- rhombohedral HgSr₂B₂O₆ [No. 166]: MACE-MPA-0 (machine-learned potential) cell volume per atom 13.7 A^3/atom
- epsilon-InSe [P-6m2], -1.6% biaxial strain in the (0001) plane: GW (G0W0 from PBE) calculated smallest direct gap 1.183 eV; vs expt.: unstrained InSe (P-6m2): band gap 1.31 eV (4 K, near-band-edge photoluminescence peak)
- vanadium aluminum carbide MAX phase [No. 194]: LDA electronic density of states near the Fermi level (within about 0.2 eV) 0.555 states/eV per atom
- orthorhombic ordered SbCl₀.₅Br₂.₅ [No. 38], at the lattice parameters of Ru₂ClBr₅: PBE+D3(BJ) calculated smallest direct gap 0.865 eV